Benchmark for EuNiGe3 (I4mm)

Band gap. Calculations give 0.00 eV with BEEF-vdW, 0.00 eV with r2SCAN, 0.00 eV with SCAN+rVV10, 0.00 eV with rSCAN, 0.00 eV with PBEsol, 0.00 eV with PBEsol+U, 0.00 eV with N12, 0.00 eV with HSE06 and 0.00 eV with PBEsol+U+SOC. Measurements give 0 eV (metallic, no gap).

Net moment. Calculations give 1.351 μB/atom with r2SCAN, 1.394 μB/atom with PBEsol+U, 1.356 μB/atom with N12, 1.339 μB/atom with PBEsol, 1.389 μB/atom with HSE06, 1.355 μB/atom with rSCAN, 1.354 μB/atom with BEEF-vdW, 1.363 μB/atom with SCAN+rVV10 and 1.384 μB/atom with PBEsol+U+SOC. In the lab it is 1.4 μB (saturation moment per atom, BaNiSn3-type tetragonal, single crystal, in a saturating field, 1.8 K, single-crystal magnetisation).

Bulk modulus. Calculations give 90.3 GPa with r2SCAN. Experiment gives 79 GPa (high-pressure XRD).